Calculated properties

CsCl-type TmZn was studied in B3LYP, where its second-order elastic constant C33 equals 98.2 GPa, its second-order elastic constant C44 equals 49.0 GPa and its second-order elastic constant C66 equals 49.0 GPa. In the lab, it shows a C44 of 52.2 GPa (300 K).
cubic perovskite potassium tantalate was studied in BEEF-vdW, where its isotropic modulus of rigidity equals 122 GPa, its polycrystalline Young's modulus E equals 299 GPa, its aggregate Poisson's ratio equals 0.226, its second-order elastic constant C11 equals 400 GPa, its second-order elastic constant C12 equals 73.0 GPa and its second-order elastic constant C13 equals 73.0 GPa. In the lab, KTaO3 (Pm-3m) shows a shear modulus of 124 GPa, a Young's modulus of 316 GPa, a Poisson's ratio of 0.27, a C11 of 434.4 GPa (cubic perovskite, single crystal, Brillouin scattering) and a C12 of 103 GPa (cubic, single crystal, 298 K).
Cs2Cd3Te4 [Ibam] was studied in DFT-r2SCAN, where its calculated smallest direct gap equals 2.15 eV. As measured, it has a band gap of 2.45 eV (direct).
rutile CrO2 [P42/mnm] was studied in r2SCAN+D4, where its site-resolved spin magnetic moment of Cr equals 1.82 μB.
Li3NiCoMnO6 [C2] was studied in r2SCAN+rVV10 (remark: the highest of several in any direction; with HSE06's ε∞), where its ωLO(q → 0) equals 710 cm^-1.
zinc-blende magnesium sulfide was studied in DFT-PBEsol, where its mean atomic volume equals 22.6 Å³ per atom. When MgS (Fm-3m) is measured, the volume is 17.61 Å³/atom (diffraction).
Cr3Si [Pm-3n] was studied in vdW-DF3-opt2, where its ΔHf equals -0.34 eV atom⁻¹. In the lab, it shows a formation enthalpy of -0.325 eV/atom (298 K).
holmium phosphate [I41/amd] was studied in r2SCAN+rVV10, where its isotropic modulus of rigidity equals 71.4 GPa, its polycrystalline Young's modulus E equals 187 GPa, its aggregate Poisson's ratio equals 0.312, its second-order elastic constant C11 equals 316 GPa, its second-order elastic constant C12 equals 34.7 GPa and its second-order elastic constant C13 equals 107 GPa. Experimentally, it has a Young's modulus of 170 GPa (polycrystal, 98% dense) and a Poisson's ratio of 0.299 (polycrystal, 98% dense).
titanite-type CaSi2O5 [C2/c] was studied in vdW-DF3-opt2, where its lattice parameter along the a axis equals 6.357 Å, its b-axis lattice constant equals 8.428 Å, its unit-cell edge length c equals 6.575 Å and its unit cell parameter beta equals 113.19 degrees. Measurements on it find a = 6.342 Å (single crystal, single-crystal X-ray diffraction at room pressure, on the paper's own axes).
Within DFT (LDA), rutile-type iron(II) fluoride (remark: in its own antiferromagnetic order) is found to have a total magnetic moment per atom of 0.00 μB per atom. When FeF2 (amorphous) is measured, the saturation moment per atom is 1.3 μB (film, approximate; saturated at high field, below 21 K, magnetization).
Within optB88-vdW, antimony selenoiodide [Pnma] is found to have a calculated smallest direct gap of 1.33 eV.
tungsten tetraboride [P63/mmc] was studied in rVV10, where its mean atomic volume equals 8.4 Å³ per atom.
Within AM05, hcp zinc [P63/mmc] is found to have a mean atomic volume of 14.2 Å³ per atom. In the lab, it shows a volume of 15.21 Å³/atom (diffraction).
EuMg2Sb2 [P-3m1] was studied in LAK, where its ΔHf equals -0.75 eV atom⁻¹.
Within DFT-HSE06, nichromite (nickel chromite) is found to have a calculated energy gap of 3.57 eV. In the lab, it shows an optical gap of 1.8 eV (spinel, ceramic, 298 K, direct-transition plot, UV-Vis absorption).
SmRh2 [Fd-3m] was studied in revPBE, where its mean atomic volume equals 18.7 Å³ per atom. When SmRh2 (Fd-3m) is measured, the volume is 17.86 Å³/atom (diffraction).